Calculated properties

[DFT-PBEsol] LiFeC2O6 (space group R-3), S substituting for O, 1 in 24 (remark: not the ground state): ΔE_sub = 3.45 eV
[WC] TiCoNiCu (space group Pmmm), Au substituting for Cu, 1 in 8: density of states N(E) averaged over approximately EF ± 0.4 eV = 0.473 states/eV per atom
[HISS] orthorhombic MgSiN2 (space group Pna21), V substituting for Si, 1 in 8 (remark: doubtful): computed largest gap near EF = 3.996 eV; vs measured: undoped MgSiN2 (wurtzite-type superstructure, orthorhombic, Pna21): band gap 5.6 eV (powder, X-ray absorption and emission spectroscopy)
[WC] V8Mo4Cr (space group C2/m), (001) surface, 9.1 Å film: vacuum work function = 3.54 eV
[r2SCAN+D3(BJ)] copper germanate (space group C2/m), nanosheet, number of layers: 1 (remark: not the ground state): conduction band minimum below the vacuum level = 5.66 eV
[DFT (r2SCAN)] BaAg2SnS3Se (space group P1), Cl substituting for Se, 1 in 4: cell parameter a = 6.454 Å, unit cell dimension b = 6.503 Å, c lattice constant = 6.517 Å, average of the 2 shortest interatomic distances from the doping site = 2.734 Å, volume change per atom = 0.115 %
[DFT (r2SCAN)] Ni₂Al₅ (space group C2/c), (001)-oriented surface, 9.9 Å thick film (remark: doubtful: it includes the strain energy of another functional's geometry): surface energy per unit area = 1.72 J/m^2
[hybrid DFT (HSE06)] CaScS₂ (space group R-3m), neutral point defect Va_Ca, 28-site supercell, all Δμ = 0 relative to the elemental phases (remark: doubtful: it includes the strain energy of another functional's geometry): E_f = 1.17 eV
[DFT (r2SCAN)] HfRu₃C (space group Pm-3m), point defect P_C, 1 of 8 replaced: cell parameter a = 4.091 Å, average of the 6 shortest interatomic distances from the doping site = 2.147 Å, volume change per atom = 2.363 %
[hybrid DFT (HSE06)] Hf₃ZrCN₂ (space group R3m), (11-20)-oriented surface, 8.0 Å thick film: computed band gap Eg = 0.00 eV
[MACE-MPA-0 (machine-learned potential)] CaMg₂P₂O₈ (space group P-3), (10-11)-oriented surface, 11.5 Å thick film: surface energy per unit area = 0.58 J/m^2
[DFT-PBEsol] SrSnO3 (space group Imma), Si substituting for O (3-fold site), 1 in 18: ΔE_sub = 7.42 eV
[HSE06+D3(BJ)] titanium trisulfide (space group P2₁/m): computed largest gap near EF = 1.096 eV, computed energy gap between occupied and unoccupied states = 1.096 eV; vs measured: band gap 1.3 eV
[DFT-PBEsol] TiCo2Si, (110) film, about 8 Å thick, with Rh for the outermost Co: near-EF spin polarization = 11.50 %
[hybrid DFT (HSE06)] Rb₂P₃ (space group Fmmm), neutral point defect Va_P (site 2 of 2), 30-site supercell (remark: doubtful): computed largest gap near EF = 0.645 eV
[hybrid DFT (HSE06)] tetragonal SiS2 (space group I-42d), Se substituting for Si, 1 in 8: ΔE_sub = 4.60 eV
[hybrid DFT (HSE06)] Fr2MoOCl5 (space group I4mm): heat of formation = -1.70 eV atom⁻¹
[DFT-PBEsol] Fe₂CoNi (space group Pmmm), (110)-oriented surface, 8.1 Å thick film: mean NN distance = 2.435 Å, slab thickness d between the centres of the outermost atoms = 6.051 Å, smallest interatomic separation = 2.424 Å
[DFT (LDA)] eldfellite (NaFeS₂O₈) (remark: not the ground state): computed largest gap near EF = 0.681 eV, computed energy gap between occupied and unoccupied states = 0.681 eV
[BLYP] CuIrS₂ (space group C2/m), (100)-oriented surface, 11.7 Å thick film: IP = 3.62 eV
[GW (G0W0@r2SCAN)] InAl₂As₃ (space group Pmn2₁), (100)-oriented surface, 6.2 Å thick film: computed minimum direct band gap = 1.891 eV
[MACE-MPA-0 (machine-learned potential)] Hg₄Se₃S (space group Cm): Hill shear modulus = 12.40 GPa, polycrystalline Young's modulus (Hill) = 33.80 GPa, highest Γ-point phonon frequency of the simulation cell = 214.8 cm^-1, E_mix (ref. HgSe and HgS, both P63mc) = 2.109 meV atom⁻¹, ν_VRH = 0.363, speed of sound (longitudinal, polycrystalline) = 2.793 km s⁻¹
[DFT (LDA)] NaBC (space group P63/mmc), Sr substituting for Na, 12.5% Sr (remark: doubtful): computed largest gap near EF = 0.233 eV
[DFT-PBEsol] CsMnCrF₆ (space group P312), neutral point defect Crᵢ, 27-site supercell, all Δμ = 0 relative to the elemental phases: E_f = 3.41 eV